Calculations on wurtzite CoO (P63mc) with r²SCAN+U yield a calculated least direct gap of 1.33 eV.

With DFT (r2SCAN), we obtain for orthorhombic WOs8Pd intermetallic (Amm2) a net moment of 0.00 μB per atom.

With r²SCAN+rVV10, we obtain for Pb25O42 (Cm) (no spin) a bulk modulus of 25 GPa.

Calculations on tetragonal PdGa5 intermetallic (I4/mcm) with DFT (r2SCAN) yield an energy of formation of -0.22 eV per atom.

With hybrid DFT (HSE06), we obtain for cubic ordered Rb0.75K1.25O (P-43m) a calculated band gap of 2.90 eV.

With hybrid DFT (HSE06), we obtain for K2NiPdF6 (P4/mmm) a volume of 14.5 Å³ per atom.

Calculations on cubic NaSrBi intermetallic (F-43m) with r²SCAN+rVV10 yield a net moment of 0.00 μB per atom.

Calculations on Cs3AuTe (Cmc21) with DFT-PBE yield a volume of 56.3 Å³ per atom.

Calculations on rhombohedral RbSrCl3 (rubidium strontium chloride) (R-3) with r²SCAN+rVV10 yield a net moment of 0.00 μB per atom.

Calculations on MgTiSeCl3 (P3m1) with r²SCAN+U+rVV10 (remark: the magnetic order is undecided) yield a largest atomic moment of 0.87 μB, a magnetisation of 0.09 T and a lead of parallel spins over the best other order of 0.0 meV per magnetic atom.

As measured, BaH2 (Pnma) has a volume of 18.54 Å³/atom (diffraction). With r²SCAN+rVV10, we obtain for orthorhombic BaH2 (barium hydride) (Pnma) a volume of 18.1 Å³ per atom.

With DFT (r2SCAN), we obtain for cubic La3Cu3Bi4 intermetallic (I-43d) a volume of 25.6 Å³ per atom.

Calculations on rhombohedral Li4Ti3Cl8 (lithium titanium chloride) (R3m) (without spin polarization) with DFT (r2SCAN) yield a volume of 17.6 Å³ per atom.

With a learned potential, which relaxed it where DFT didn't, we obtain for tetragonal LuCr4P2 (lutetium chromium phosphide) (P4_2/mnm) a volume, as a learned potential alone relaxes it of 13.61 Å³ per atom, a formation energy, as a learned potential alone relaxes it of -0.568 eV per atom and an energy above rivals, as a learned potential alone relaxes it of 131 meV per atom.

Calculations on trigonal Ba2SrCl6 (barium strontium chloride) (P-3m1) with r²SCAN+rVV10 yield a net moment of 0.00 μB per atom.

With r²SCAN+U, we obtain for monoclinic Sr3Cr10O16 (strontium chromium oxide) (P2_1/m) an energy of formation of -2.33 eV per atom.